Computed values

Crystal & Space group & Case & Functional & Remark & Result & expt. \\
\hline
AlGaN2 & R-3m & - & DFT (PBEsol) & - & E_f -0.74 eV/atom & - \\
Al3PAs2 & I-4m2 & -2.25% uniaxial strain along [100] & HSE06@PBE & - & computed Eg 1.95 eV & - \\
Li4WO4 (lithium tungsten oxide) & I4/m & - & MACE-MPA-0 (machine-learned potential) & doubtful: it relaxed to a cell whose proportions differ from the given one's by over 8%; without LO-TO splitting & maximum zone-center phonon frequency (no LO-TO splitting) 673 cm-1 & - \\
Pt3Zn3Sn2 & R3m & - & PET-OMAD-S (machine-learned potential) & without LO-TO splitting & maximum zone-center phonon frequency (no LO-TO splitting) 218 cm-1 & - \\
NiIn3 intermetallic & Pm-3m & - & DFT (PBE) & - & N(E) within ~0.2 eV of EF 0.503 states/eV per atom; ⟨vF⟩ 8.369 10⁵ m/s & - \\
K2TiWO6 (potassium titanium tungsten oxide) & P4/mmm & - & DFT (PBE) & doubtful: it includes the strain energy of another functional's geometry & E_f -2.39 eV/atom & - \\
titanium(IV) oxide & Fd-3m & (001) plane strained biaxially by -1.2% & DFT (PBEsol) & - & mean atomic volume 24.1 Å3/atom & unstrained TiO2 (P42/mnm): volume 10.39 Å³/atom (300 K, diffraction) \\
Zn4TeSe3 & P-43m & - & PET-OMat-S+D3(BJ) (machine-learned potential) & - & E_f -0.57 eV/atom & - \\
MgCdZn2O4 (magnesium cadmium zinc oxide) & Pm & (100) plane strained biaxially by +2% & DFT (PBE) & - & electron effective mass 0.16 m₀ & - \\
ZrSi7C8 & P3m1 & - & GFN1-xTB (tight binding) & - & hole eff. mass (directional harmonic avg.) 1.273 m₀; C11 359.8 GPa; C12 114.1 GPa; C13 81.10 GPa; C33 366.8 GPa & - \\
Zn5S3Se2 & R3m & - & DFT (PBE) & - & mean atomic volume 21.5 Å3/atom & - \\
Pd2CoAl intermetallic & P3m1 & at 2.5 GPa & DFT-LDA & - & computed Eg 0.00 eV & - \\
lanthanum yttriate & P3m1 & (0001) plane strained biaxially by +2.4%, remaining dimensions unchanged & PW91 & - & electron effective mass 1.02 m₀ & - \\
MnCuAl4 & I422 & - & optB88-vdW & - & net magnetic moment μ 0.18 μB per atom & - \\
YIn4N5 (yttrium indium nitride) & I4/m & using the YSc4N5 cell parameters & r2SCAN meta-GGA & - & average nearest-neighbor distance ⟨dNN⟩ 2.246 angstrom; average nearest-neighbor distance at the 6-coordinate In site 2.289 angstrom & - \\
Mn6AlGaC2 & Fm-3m & spins alternating (111) planes & DFT (PBE) & - & mean atomic volume 11.2 Å3/atom & - \\
PdPtSe2 (palladium platinum selenide) & P-3m1 & - & r2SCAN meta-GGA & - & mean atomic volume 18.7 Å3/atom & - \\
Al4N3F3 & C2 & (001) plane strained biaxially by -2% & r2SCAN meta-GGA & - & mean atomic volume 9.4 Å3/atom & - \\
ReSnS2Se2 & P3m1 & (0001) plane strained biaxially by +1.5% & PBE+D3(BJ) & - & N(E) within ~0.2 eV of EF 0.403 states/eV per atom; strain energy per atom 5.277 meV atom⁻¹; avg. in-plane stress (+ = tension) 2.907 GPa & - \\
TiNiSi2 (titanium nickel silicide) & P4/mmm & under uniaxial strain of +2% in the [001] direction & DFT (PBEsol) & - & mean transverse normal strain -0.563 % & - \\
HfTi3AlN3 (hafnium titanium aluminum nitride) & P-6m2 & - & DFT (PBEsol) & - & E_f -1.64 eV/atom & - \\
GaAlNAs & P3m1 & on the lattice of GaAlNP & DFT (PBEsol) & doubtful: differences from other cells or methods may come from unequal k-meshes, smearings or other settings & lowest q = 0 optical phonon frequency ν_opt (minus sign if imaginary) 72.71 cm-1 & - \\
zinc-blende SiGe & - & - & AM05 & - & E_f 0.03 eV/atom & - \\
pyrite-type CdSe2 & - & (001) plane strained biaxially by -1% & PET-OMat-S (machine-learned potential) & - & strain energy per atom 0.911 meV atom⁻¹; avg. in-plane stress (+ = tension) -0.598 GPa & - \\